Within PBEsol, zinc-blende CdTe (F-43m) (remark: doubtful) is found to have a one-third of the trace of the high-frequency dielectric tensor of 9.054, a directionally averaged lattice thermal conductivity κ_L at 300 K of 6.404 W m⁻¹ K⁻¹, a direction-averaged lattice contribution to the thermal conductivity at 300 K with every element isotopically pure of 6.559 W m⁻¹ K⁻¹ and a directionally averaged long-wavelength refractive index of 3.009. Measurements on it find an electronic permittivity of 7.21 (sphalerite), a thermal conductivity of 7.5 W/(m K) (300 K) and a refractive index of 2.75 (at 1400 nm). Within r²SCAN, trigonal InGaPSb (P3m1, no. 156) is found to have an electronic DOS in a window of about ±0.2 eV centered on the Fermi energy of 0.108 states/eV per atom. Within PBEsol, Cd3HgSn4S4 (Cm) is found to have a calculated density of 6.532 g/cm3, a nearest-neighbor distance averaged over all atoms of 2.674 Å, a lattice parameter a of 11.98 Å, a unit-cell parameter b of 7.935 Å, a c of 7.227 Å and a lattice parameter β (conventional cell) of 122.4 °. Within r²SCAN, rhombohedral CuGaS2 (R-3m, no. 166) is found to have a calculated minimum direct band gap of 1.592 eV. Experiment gives CuGaS2 (I-42d) a band gap of 2.33 eV. Within LAK, triclinic HfZrTiSSe5 (P1, no. 1) (remark: doubtful: it includes the strain energy of another functional's geometry) is found to have a formation enthalpy of -1.4 eV atom⁻¹. Within PET-OMAD-S (machine-learned potential), tetragonal MgGa2Ge (P4/mmm, no. 123) (remark: without LO-TO splitting) is found to have a highest-frequency Γ mode without LO–TO splitting of 222 cm⁻¹. Within HSE06, tetragonal Sc2HfN3 (I4/mmm, no. 139) is found to have a B_0 of 242 GPa. Within LDA, rhombohedral ordered Cd0.25Zn0.75O (R-3m, no. 166) (remark: doubtful) is found to have a harmonic mean of the directional hole effective masses of 0.757 m_e. tetragonal Zr2ZnIn (I4/mmm, no. 139) was studied in r²SCAN, where its electronic DOS in a window of about ±0.2 eV centered on the Fermi energy equals 0.714 states/eV per atom, its mean magnitude of the group velocity on the Fermi surface equals 4.200 10⁵ m/s, its ħω_p (directional average) equals 4.192 eV, its bare in-plane plasma frequency ω_p,ab equals 4.662 eV, its intraband plasma frequency ω_p (E ∥ c) equals 3.040 eV and its (ρλ)_avg over directions equals 12.89 10⁻¹⁶ Ω m². Within BEEF-vdW, rhombohedral Na5Ge2 (R-3m, no. 166) is found to have a cell volume per atom of 25 Å3/atom. trigonal CsNbTeO6 (P312, no. 149) was studied in RPA@r²SCAN, where its formation enthalpy equals -1.9 eV atom⁻¹. orthorhombic RbKPdBr4 (Pmmm, no. 47) (3 GPa) was studied in r²SCAN, where its cell volume per atom equals 31 Å3/atom. rhombohedral GeBi2Te4 (R-3m, no. 166) (+1.5% uniaxial deformation along [1-100]) was studied in GFN1-xTB (tight binding), where its lowest zone-center optical phonon frequency (negative if imaginary) equals -152.4 cm⁻¹. Within r²SCAN, trigonal Sc3Te2Se (P-3m1, no. 164) (-4.5% uniaxial deformation along [0001]) (remark: without LO-TO splitting) is found to have a highest-frequency Γ mode without LO–TO splitting of 232 cm⁻¹. Within HSE06, hexagonal LaZnSi (P-6m2, no. 187) (+2% biaxial strain parallel to (0001)) (remark: without LO-TO splitting) is found to have a highest-frequency Γ mode without LO–TO splitting of 293 cm⁻¹. Within r²SCAN, trigonal Ga2BP3 (P3m1, no. 156) is found to have a cell volume per atom of 17 Å3/atom.